Simulation summary

We ran GGA-PBE on In2YAlN4 [P3m1] (+2.25% biaxial strain in the (0001) plane) and found that its E_strain is 9.293 meV per atom and its average in-plane stress (σ_xx + σ_yy)/2 (tensile > 0) is 4.371 GPa.
We ran GGA-PBE on Nb₂AsP [Pc, #7] and found that its shortest bond length from P to its first coordination sphere is 2.559 Å and its maximum first-shell P–neighbour separation r_max is 2.609 Å.
In the lab, Ge (4-layer polytype, P63/mmc) at ambient pressure shows a highest zone-centre phonon of 299 cm⁻¹ (powder, Raman). We ran PET-MAD-S 1.6 (machine-learned potential) on 2H-germanium (pressure: 4.5 GPa) (remark: without LO-TO splitting) and found that its maximum zone-center phonon frequency (no LO-TO splitting) is 314 cm^-1.
Measurements on Sc2Si2O7 (C2/m) find a = 6.503, b = 8.498, c = 4.682 Å (structure refinement, on the paper's own axes). Measurements on unstrained Sc2Si2O7 (C2/m) find a density of 3.39 g/cm³. We ran GGA-PBEsol on thortveitite-type scandium disilicate (-3% biaxial strain parallel to (001)) and found that its a-axis length is 6.292 Å, its lattice parameter b is 8.247 Å, its c lattice constant is 4.828 Å, its volumetric mass density is 3.492 g/cm3, its average distance from each atom to its closest neighbor is 1.705 Å and its shortest bond length from Sc to its first coordination sphere is 2.042 Å.
We ran r²SCAN on NiTeO₄ [P2₁/c, #14] and found that its maximum spin magnetic moment on a single atom is 1.680 μB.
When Cu3Ba2YO7 (Pmmm) is measured, the formation enthalpy is -2660 kJ/mol, or -2.12 eV/atom (solution calorimetry). We ran GGA-PBEsol on Cu₃Ba₂YO₇ [Pmmm, #47] and found that its heat of formation is -1.90 eV per atom.
We ran GGA-PBEsol on TiMoN2 [Pmm2] (+1% biaxial strain in the (100) plane) and found that its maximum first-shell N–neighbour separation r_max is 2.163 Å and its lattice strain Δd/d_0 of the (100) planes is -0.336 %.
We ran PBE+D3(BJ) on WMoC2O2 [Cm] (+2% uniaxial strain along [010], other dimensions held) and found that its average distance from each atom to its closest neighbor is 1.630 Å, its shortest bond length from W to its first coordination sphere is 2.105 Å and its maximum first-shell W–neighbour separation r_max is 2.136 Å.
We ran PBE+U on La2TiFeO6 [P4/mmm] and found that its average DOS within approximately ±0.2 eV of the Fermi level is 0.226 states/eV per atom, its spin polarisation near the Fermi level is -71.78 % and its maximum spin magnetic moment on a single atom is 3.982 μB.
When AlIn₂N₂As [Imm2, #44] (fixed In₂GaN₂As cell) is calculated with SCAN, the average DOS within approximately ±0.2 eV of the Fermi level is 0.026 states/eV per atom.
We ran GGA-PBE on HfZrO4 [P-4m2] (+3% uniaxial strain along [110]) and found that its a-axis length is 3.647 Å, its c lattice constant is 5.239 Å, its volumetric mass density is 7.959 g/cm3, its average distance from each atom to its closest neighbor is 2.081 Å, its shortest bond length from Zr to its first coordination sphere is 2.086 Å and its maximum first-shell Zr–neighbour separation r_max is 2.086 Å.
When ZnCdO₂ [Cm, #8] (-3% biaxial strain parallel to (001)) is calculated with GGA-PBEsol, the average volume per atom is 13.4 Å³ per atom.
We ran r²SCAN on WTaC₂ [P4/mmm, #123] (+3.6% biaxial strain parallel to (100)) (remark: doubtful) and found that its E_strain is 54.42 meV per atom.
We ran PET-OMAD-S (machine-learned potential) on Cu₃AgO₂ [Cmce, #64] (-2% biaxial strain parallel to (001)) and found that its E_strain is 0.984 meV per atom and its average in-plane stress (σ_xx + σ_yy)/2 (tensile > 0) is -0.565 GPa.
When rutile molybdenum dioxide [P4₂/mnm, #136] is calculated with LDA, the total magnetic moment per atom is 0.00 μB per atom.
We ran GGA-PBE on fluorite-type CoSi2 [Fm-3m] and found that its average DOS within approximately ±0.2 eV of the Fermi level is 0.333 states/eV per atom and its Fermi-surface average of v_F is 7.628 10⁵ m/s.
When TaZrC₂ [P4/mmm, #123] is calculated with SevenNet-l3i5 (machine-learned potential), the average volume per atom is 12.1 Å³ per atom.
We ran GGA-PBE on CsTlTiH6 [P3m1] and found that its G_VRH is 7.68 GPa, its modulus of elasticity (Hill average) is 18.93 GPa, its C11 is 27.40 GPa, its C12 is 4.19 GPa and its C13 is 9.17 GPa.
When Pt₂Pd₂SeSTe₂ [P3m1, #156] (fixed Pd₂Ni₂SeSTe₂ cell) is calculated with GGA-PBEsol, the average DOS within approximately ±0.2 eV of the Fermi level is 0.491 states/eV per atom.
We ran GGA-PBEsol on Si₅GeN₈ [Pm, #6] (-0.75% [100] uniaxial strain) and found that its average volume per atom is 10.7 Å³ per atom.
We ran HSEsol on zirconium silicate [Cmmm, #65] and found that its calculated smallest valence-to-conduction band gap at the same k-point is 3.089 eV.
We ran r2SCAN+rVV10 on Co₂TiZrP₂ [P4̄m2, #115] and found that its calculated smallest valence-to-conduction band gap at the same k-point is 1.635 eV.
When Co₂FeMn [P2/m, #10] (-1.2% biaxial strain parallel to (010)) is calculated with MEAM (force field), the average volume per atom is 11.2 Å³ per atom.
When diniobium carbide [P3̄m1, #164] (sheared by +0.75% between the [112̄0] and [0001] axes) is calculated with GGA-PBE, the average DOS within approximately ±0.2 eV of the Fermi level is 0.458 states/eV per atom, the E_strain is 0.122 meV per atom and the shear component of the stress tensor is 0.341 GPa.